Calculated properties

WC gives a B-for-C substitution (site 2 of 2) in Nb7C3N4 (space group P-6m2) (16.7% B doping) a density of states within about 0.4 eV of the Fermi energy of 0.478 states/eV per atom.

r²SCAN+rVV10 predicts that a neutral Ga-site vacancy (site 1 of 3) in Ga3AlN3P (space group Pm) (32-atom supercell, elemental reference states) has a defect formation energy of 4.17 eV.

r²SCAN gives a Ni-for-Au substitution in Y2IrAuC (space group P4/mmm) (12.5% Ni doping) a density of states within about 0.4 eV of the Fermi energy of 0.352 states/eV per atom.

r²SCAN predicts that a Si-for-Sb substitution (next to 3 Al and 1 Ga) in Ga6AlAs5Sb2 (space group P1) (1/6 substitution) has an a-axis length of 4.076 Å, a b of 4.076 Å, a c-axis lattice parameter of 23.63 Å, a mean distance between the dopant and its 4 nearest neighbours of 2.397 Å and an atomic volume change ΔΩ/Ω0 of -1.531 %.

r²SCAN+D3(BJ) predicts that a 2D form of ScSbSe2Te (space group Cm) (1 monolayer) has a CBM effective mass of 0.35 m_0.

HSE06 gives Ca9Bi3N2 (space group P-3m1) a density of states within about 0.4 eV of the Fermi energy of 0.305 states/eV per atom.

HISS gives BaNb2O6 (010) (space group C2/m) (film 7.8 angstroms in thickness) (remark: doubtful: it includes the strain energy of another functional's geometry) a surface energy σ of 0.72 J/m^2.

r²SCAN predicts that CsKPdH6 (space group F-43m) has a volume of 18.0 Å³/atom.

HSE03 gives Ag2H2F5 (010) (space group Immm) (film 7.2 angstroms in thickness) (remark: doubtful: it includes the strain energy of another functional's geometry) a surface energy σ of 0.10 J/m^2.

r²SCAN+rVV10 gives Co2AlSi2 (space group P-3m1) a density of states within about 0.4 eV of the Fermi energy of 0.319 states/eV per atom.

TM predicts that wurtzite-stannite Cu2ZnGeS4 has a theoretical widest band gap in the vicinity of the Fermi level of 0.732 eV and a theoretical occupied-unoccupied gap of 0.732 eV. Measurements on it find a band gap of 2.02 eV (300 K, polarized absorption).

r²SCAN gives substitutional Ta in 2H-Ag (1/36 substitution) a density of states within about 0.4 eV of the Fermi energy of 0.347 states/eV per atom.

TM predicts that a neutral I-on-Bi antisite in YbBi2O4I (space group P4/mmm) (32-atom supercell, elemental reference states) (remark: doubtful: it includes the strain energy of another functional's geometry) has a defect formation energy of 0.23 eV.

MACE-MPA-0 (machine-learned potential) gives a Pb-for-Al substitution in Ir3RhAl4 (space group I4/mmm) (1/16 substitution) an energy of substitution of 4.32 eV.

v2-sregTM predicts that Nb2Al3 (110) (space group C2/m) (film 9.7 angstroms in thickness) has a density of states within about 0.2 eV of the Fermi energy of 0.590 states/eV per atom.

HSE06 gives Co8P8Te5Se3 (space group P1) an E_f of -0.37 eV atom⁻¹.

r²SCAN+SOC gives a neutral Ni-site vacancy (site 2 of 3) in TaNi7 (space group P-6m2) (24-atom simulation cell) a density of states within about 0.4 eV of the Fermi energy of 1.317 states/eV per atom.

HSEsol gives a neutral Ga-on-Ba antisite in BaGa (space group P63/mmc) (24-atom simulation cell) (remark: doubtful) a density of states within about 0.4 eV of the Fermi energy of 0.609 states/eV per atom.

PBEsol predicts that a Co-for-Pt substitution in Fe4Pt (space group I4/m) (1/5 substitution) has a density of states within about 0.4 eV of the Fermi energy of 0.813 states/eV per atom, a spin polarization around the Fermi energy of -19.88 %, a net spin magnetic moment per cell of 55.74 μB and a largest local spin magnetic moment μ_spin of 2.662 μB.

AM05 predicts that MgMnZn6 (space group Amm2) has a total magnetic moment per atom of 0.33 μ_B/atom.

r²SCAN predicts that La2AgSi (010) (space group P21/m) (film 8.8 angstroms in thickness) has a density of states within about 0.2 eV of the Fermi energy of 0.946 states/eV per atom.

HSE06 predicts that Mn substituting for Cd in CdCN2 (space group R-3m) (6.25% Mn) has an a-axis length of 3.557 Å, a c-axis lattice parameter of 14.48 Å, a mean distance between the dopant and its 6 nearest neighbours of 2.285 Å and an atomic volume change ΔΩ/Ω0 of -0.783 %.

r²SCAN+rVV10 gives a neutral Cd-on-Te antisite (site 4 of 7) in Pb3CdSn3Te7 (space group P1) (28-atom supercell, elemental reference states) a defect formation energy of 2.14 eV.

PBEsol gives Mn2As (110) (space group F-43m) (film 5.8 angstroms in thickness) (remark: doubtful) a WF of 4.54 eV.

PET-OMAD-S (machine-learned potential) gives Au8Ga2Sb (space group C2/m) an E_f of -0.06 eV atom⁻¹.

HISS+SOC predicts that RbLiGeF6 (11-20) (space group P312) (film 5.2 angstroms in thickness) (remark: doubtful: it includes the strain energy of another functional's geometry) has a surface energy σ of 0.27 J/m^2.

HSE06 gives the (110) surface of SnGe3 (space group Pmm2) (10.6 Å film, hydrogen-capped) a theoretical E_gap of 1.38 eV.

SCAN+rVV10 predicts that RaSrCdSb2 (110) (space group Cmc21) (film 9.4 angstroms in thickness) has an electron affinity χ of 2.12 eV.

LDA predicts that TiNb3C2P2 (11-20) (space group P3m1) (film 4.9 angstroms in thickness) has a WF of 4.33 eV.

rev-vdW-DF2 gives Ba2NiGe (space group R3m) (remark: doubtful: it includes the strain energy of another functional's geometry) an E_f of -0.40 eV atom⁻¹.

SOGGA gives Ni2As (space group Fm-3m) a density of states within about 0.2 eV of the Fermi energy of 0.858 states/eV per atom and an avg. Fermi velocity vF of 4.377 10⁵ m/s.

MACE-MPA-0 (machine-learned potential) gives Ba2Cu3BiO6 (space group P4/mmm) (remark: without LO-TO splitting) a maximum zone-center phonon frequency (no LO-TO splitting) of 606 cm⁻¹.